Calculated properties

crystal	space group	case	method	remark	result	observed
HfIn2Tl	#119	-	HSE06	-	computed bandgap energy 0.00 eV	-
SrCd2O3	#164	-	PBEsol	-	computed bandgap energy 0.85 eV	-
TiV2RuN2	#44	-	MS-PBEl	-	DOS near EF (about ±0.2 eV) 0.573 states/eV per atom	-
AgGa2Ge	P4/mmm	-	PBEsol	-	DOS near EF (about ±0.2 eV) 0.358 states/eV per atom; modulus of rigidity (Hill average) 8.96 GPa; Young's modulus E in the Hill approximation 25.89 GPa; elastic constant C11 85.18 GPa; elastic constant C12 74.39 GPa; elastic constant C13 69.74 GPa	-
cubic perovskite calcium ferrate(IV)	-	-	PBEsol	-	DOS near EF (about ±0.2 eV) 0.227 states/eV per atom; spin polarisation of the electronic states near the Fermi level -35.05 %; largest single-site spin moment (m_max) 2.677 μB	CaFeO3 (Pnma): ordered moment 3.5 μB (for Fe, the larger of two Fe moments, in a spiral model, at 15 K, by neutron diffraction, on a powder)
tantalum phosphide (TaP)	#109	+1.6% equibiaxial strain in (001)	PBEsol	without LO-TO splitting	highest optical phonon frequency at Γ 404 1/cm	unstrained TaP (I41md): highest zone-centre phonon 411 cm⁻¹ (single crystal, Raman at room temperature)
InBSb2	#115	-	PET-OMat-S (machine-learned potential)	-	E_f 0.35 eV atom⁻¹	-
WV2S2Se4	#8	at the lattice parameters of WMo2S2Se4	PBEsol+DMFT	-	highest long-lived on-site d-electron moment in the paramagnetic (PM) phase 0.546 μB; largest instantaneous d-shell magnetic moment 1.866 μB; quasiparticle mass enhancement factor m*/mb 1.441	-